Computed values

Mn3CuZn4 intermetallic (Im-3m) (-1% (111) biaxial strain) was studied in DFT (PBE), where its magnetic moment per atom equals 0.00 μB/atom.

Within DFT (PBE), Ga3In2N5 (gallium indium nitride) (R-3m) is found to have an elastic stiffness c33 of 401.2 GPa, an elastic stiffness c44 of 100.7 GPa, a ν_VRH of 0.281, a polycrystalline longitudinal elastic wave velocity v_l of 6.370 km s⁻¹, a transverse wave speed c_T in a polycrystalline solid of 3.517 km s⁻¹ and a Debye characteristic temperature from elastic data of 524.1 K.

InGaO3 (indium gallium oxide) (Cm) (-3.6% [010] uniaxial strain) was studied in PET-OMat-S (machine-learned potential), where its average volume per atom equals 12.5 Å3/atom. Experiment gives unstrained InGaO3 (P63/mmc) a volume of 11.42 Å³/atom (diffraction).

tausonite (strontium titanate) (-2% (111) biaxial strain) was studied in rigid-ion Morse (force field), where its lowest ω_opt(Γ) (< 0 if imaginary) equals 165.8 cm⁻¹.

Within PET-OMat-S+D3(BJ) (machine-learned potential), Sr2HfZrO6 (strontium hafnium zirconium oxide) (P4/mmm) is found to have an average volume per atom of 14.1 Å3/atom.

Within DFT (PBE), anti-Ruddlesden-Popper Sr4P2O is found to have an elastic stiffness c33 of 97.54 GPa, an elastic stiffness c44 of 28.37 GPa, a ν_VRH of 0.228, a polycrystalline longitudinal elastic wave velocity v_l of 4.998 km s⁻¹, a transverse wave speed c_T in a polycrystalline solid of 2.967 km s⁻¹ and a Debye characteristic temperature from elastic data of 327.0 K.

Within DFT (PBE), PtNiSi3 (P3m1) is found to have a density of states N(E) averaged over approximately E_F ± 0.2 eV of 0.445 states/eV per atom.

PbFCl-type samarium oxychloride (-0.8% (110) biaxial strain) was studied in PET-OMat-S (machine-learned potential), where its strain-induced change in total energy equals 1.081 meV per atom and its mean in-plane stress (negative in compression) equals -1.226 GPa.